First-principles data

formula & space group & system & functional & remark & result & measured \\
\hline
gas-phase reaction CrI → Cr + I & - & - & PBE0-D3(BJ) & - & Cr-L bond length in the reactant (L = leaving ligand, bound through I) 2.542 Å; total bond order to the leaving ligand (Wiberg-Mayer analysis) 0.79; k$_{rel}$ (relaxed force constant) of the bond undergoing dissociation 135 N/m; q$_{Bader}$(leaving ligand) in the reactant -0.60 e; vertical bond dissociation energy, electronic energy only 279 kJ mol⁻¹ & - \\
non-crystalline In–Ga–Zn oxide with [In]:[Ga]:[Zn] = 3:1:2 & - & O atom (bonded to 2 In and 1 Zn; to 1 In, 1 Ga and 1 Zn without the defect; 2.95 Å from the defect) at an O vacancy holding two H (charge +2; as one H on metal and a hydroxyl; the missing O was bonded to 4 In; nearest metals In at 2.0 Å, In at 2.2 Å, In at 2.3 Å, In at 2.5 Å and Ga at 3.5 Å) & LAK on r²SCAN geometries & such values missed their lab check; a learned potential made the glass; includes a lasting rearrangement of the glass & NQCC C_Q for ¹⁷O 2.78 MHz & - \\
W_Ni at the Σ3 (111)[1-10] STGB in CsCl-type NiAl & - & one solute atom per 0.57 nm² & r2SCAN & not checked against measurements & change in Griffith work of interfacial separation per solute atom (Rice-Wang, negative if embrittling), solute at the energetically preferred site on either fracture surface -0.24 eV; change in work of separation per unit area (solute at its most stable site on either fracture surface) -0.07 J/m^2; fracture-surface segregation energy, lowest over the sites of both surfaces, relative to substitutional solute in bulk NiAl (negative = attractive) -0.74 eV & - \\
ZnO & - & Zn-site Au & DD-RSH-CAM & - & shortest Au–O bond length, q = +3 1.95 Å; off-centre displacement of the Au atom at charge +3 1.16 Å; shortest Au–O bond length, q = +1 1.98 Å; off-centre displacement of the Au atom at charge +1 0.48 Å; shortest Au–O bond length, q = 0 2.03 Å; off-centre displacement of the Au atom at charge 0 0.52 Å & - \\
near-interfacial V_O defect with one N atom added, a-HfO$_2$ on a-In$_3$GaZn$_2$O$_8$ & - & 2.9 Å into the amorphous In3GaZn2O8 from interface 1 & HISS & one site in one model; shallow levels aren't counted; includes a wider rearrangement of the stack; its depth differs with its charge & stable charge state q at E$_F$ = E$_V$ (amorphous In$_3$GaZn$_2$O$_8$) 4 e; thermodynamically stable charge state for E$_F$ at the a-In$_3$GaZn$_2$O$_8$ CBM -1 e & - \\
aqueous protolysis reaction [Fe(NH$_3$)(H$_2$O)$_5$]³⁺ ⇄ [Fe(NH$_3$)(OH)(H$_2$O)$_4$]²⁺ + H⁺ & - & - & PBE0-D3(BJ)/SMD//B3LYP-D4 with no outer waters and a literature proton hydration energy & the same calculation in ωB97M-V/SMD missed its lab check; the method's mean absolute error on like measurements is 4.1 log units & pKa (25 °C) -5.0 & - \\
Si segregated at the Σ5 (210)[001] symmetric tilt grain boundary in fcc Cu & - & one solute atom per 0.86 nm² & r2SCAN & this method missed its lab check & segregation energy at the most stable site, relative to a substitutional site in bulk Cu (negative = favorable segregation) -0.38 eV & - \\
InP & #216 & bismuth on a phosphorus site at a coherent twin boundary (CTB) on (111), a rotation twin, charge 0 & r²SCAN (VASP) & not checked against measurements & segregation energy at the site closest to the fault plane (negative = bound) -0.009 eV & - \\
decomposition of surface-bound SiHCH3 to surface-bound SiCH3 and hydrogen adatom on Mo(110) & - & - & RPBE//rev-vdW-DF2 & the saddle is mainly another motion than the bond's breaking & intrinsic activation energy of the surface step, from the adsorbed reactant 0.26 eV & - \\
amorphous Al$_2$O$_3$ with 7.2×10¹⁴ OH/cm² & - & Mo(CO)6 adsorbed on a full inhibitor layer of isopropanol (bound by iPrOH + OH* → C3H7O* + H2O; 3.6 per nm²), less one molecule per cell,, 1.11 nm² cell, gas at 10 Pa & transition-state theory on rev-vdW-DF2//r²SCAN+rVV10 & not checked against measurements; one patch of a glass that a learned potential made; the slab has a lower form; with estimated vibrations & log10(θ) at adsorption-desorption equilibrium for the intact molecule, 250 °C, reactions ignored -8.6 & - \\
LuPb$_3$ & #221 & - & RPBE & - & unit-cell edge length a 4.937 Å & a = 4.786 Å (powder, diffraction) \\
one W atom on free-standing graphene with a single C vacancy, at 4% biaxial tension & - & where it lands & r²SCAN+rVV10 & this method missed its lab check & absolute out-of-plane displacement from the sheet mid-plane 1.13 Å & - \\